Benchmark for Rb2Bi(ClO4)5 (P-1)

Volume: experiment: 15.50 Å³/atom (diffraction) | calculated: r²SCAN 15.53 Å³/atom